- Fe4SrZr (F-43m): revPBE calculated band gap 0.00 eV
- PdPtW (Imm2): DFT (r2SCAN) density of states within about 0.2 eV of the Fermi level 0.523 states/eV per atom, mean Fermi velocity 5.405 10⁵ m/s
- C2TaV (P4/mmm): optB88-vdW bulk modulus 308 GPa
- AgTaW3 (Cm), at 7.5 GPa: DFT (PBE) density of states within about 0.2 eV of the Fermi level 0.627 states/eV per atom
- Al3As2P (Imm2), -1% uniaxial strain along [010]: PET-OMat-S (machine-learned potential) volume 22.5 Å³/atom
- Co6FePt (P4/mmm): MACE-MPA-0 (machine-learned potential) volume 11.8 Å³/atom
- AlBaSn (P-6m2): PET-MAD-S 1.6 (machine-learned potential) shear modulus (Hill average) 27.15 GPa, Young's modulus (Hill average) 66.71 GPa, elastic constant C11 86.90 GPa, elastic constant C12 27.36 GPa, elastic constant C13 23.12 GPa, elastic constant C33 56.53 GPa
- ZrVSi2 (Pmn21): PET-OMat-S (machine-learned potential) formation energy -0.64 eV/atom
- CuO4W (P-1), +3% biaxial strain in the (010) plane: hybrid DFT (HSE06) calculated band gap 2.76 eV; vs lab value: unstrained CuO4W (P-1): band gap 2.3 eV
- wurtzite AlN (P63mc), +1% uniaxial strain along [0001]: MEAM (force field) energy relative to the unstrained cell 0.788 meV/atom, uniaxial stress, positive in tension 2.458 GPa
- ordered Ga0.5Al0.5As (Ima2): DFT (PBE) formation energy -0.41 eV/atom
- ordered AlAs0.5Sb0.5 (P3m1): DFT (r2SCAN) lowest optical phonon at the zone centre (negative if imaginary) 37.09 cm⁻¹
- Fe2NiPd (P4/mmm), +3% biaxial strain in the (001) plane, other dimensions held: DFT (PBEsol) density of states within about 0.2 eV of the Fermi level 0.696 states/eV per atom, spin polarisation near the Fermi level -54.84 %, largest spin moment on one atom 2.821 μB, energy relative to the unstrained cell 28.15 meV/atom, mean in-plane stress, positive in tension 11.64 GPa
- SeTe3VW (P3m1), on the lattice of WMoSeTe3: rev-vdW-DF2 mean distance to the nearest neighbour 2.650 Å, mean distance from the V site to its 6 nearest neighbours 2.608 Å
- Te-I, +3.6% uniaxial strain along [0001]: DFT (PBE) (remark: without LO-TO splitting) highest zone-center phonon frequency 123 cm-1; vs lab value: unstrained Te (P3221): highest zone-centre phonon 141 cm⁻¹ (Raman at room temperature)
- NbO6Pb2Sc (Amm2), +2% biaxial strain in the (001) plane: DFT (PBEsol) lowest optical phonon at the zone centre (negative if imaginary) 36.45 cm⁻¹, mean electronic relative permittivity 6.270, long-wavelength refractive index (mean over directions) 2.504
- AuCoCu2Sn4 (P2/m): MACE-MPA-0 (machine-learned potential) volume 19.8 Å³/atom
- CsRbPdBr5F (Imm2): DFT (PBEsol) formation energy -1.30 eV/atom
- CsGeI3 (Pm-3m), on the lattice of CsSnI3: DFT (PBEsol) bulk modulus 10 GPa
- AlAs3In3P (Pm), at 4.5 GPa: DFT (PBE) lattice constant a 5.852 Å, lattice constant b 4.152 Å, lattice constant c 8.299 Å, density 5.165 g/cm³, mean distance to the nearest neighbour 2.479 Å, shortest distance from P to its first shell of neighbours 2.347 Å
- B2 TaW: PET-OMat-S (machine-learned potential) formation energy -0.09 eV/atom
- CdMgSe3Zn (P3m1): DFT (PBE) calculated band gap 0.96 eV
- Co4MgO5 (I-4): MACE-MPA-0 (machine-learned potential) lowest optical phonon at the zone centre (negative if imaginary) 131.2 cm⁻¹
- GeTi2O6 (C2): WC (remark: doubtful: it includes the strain energy of another functional's geometry) formation energy -2.52 eV/atom
- InN3ScY (I4mm): DFT (PBEsol) volume 12.8 Å³/atom
- ordered Ge0.875Si0.125 (Pmm2), +3% biaxial strain in the (100) plane, other dimensions held: hybrid DFT (HSE06) calculated band gap 0.31 eV
- GeO4Zr (Pmn21): RPBE hole mass (harmonic mean over directions) 1.891 m_e
- Ga2Ge2Se5 (P-3m1), at 4 GPa: rev-vdW-DF2 volume 20.7 Å³/atom
- CuPt-ordered In0.5Ga0.5Sb: DFT (PBEsol) energy relative to the C222 structure -73.48 meV/atom
- ordered Mg0.8Cd0.2Se (R3m): DFT (r2SCAN) mean electron effective mass 0.20 m_e
- ZrTiCr2Fe2 (Amm2), -3% biaxial strain in the (010) plane: DFT (PBE) lattice constant a 7.898 Å, lattice constant b 5.048 Å, lattice constant c 8.043 Å, density 7.348 g/cm³, mean distance to the nearest neighbour 2.457 Å, shortest distance from Cr to its first shell of neighbours 2.287 Å
- ClLiNV (P-6m2): PBE+D3(BJ) net magnetic moment 0.10 μB/atom